Computed values

crystal & space group & system & experiment & method & remark & ω_max(Γ) [cm⁻¹] \\
\hline
Mg₂Si & Fm3̄m & at 3 GPa & Mg2Si (Fm-3m) at ambient pressure: highest zone-centre phonon = 267 cm⁻¹ (at 300 K) & SG4 & without LO-TO splitting & 311 \\
ordered TiMoSe₂.₅Te₁.₅ & P3m1 & +2% biaxial strain in the (0001) plane & - & r²SCAN+rVV10 & without LO-TO splitting & 324 \\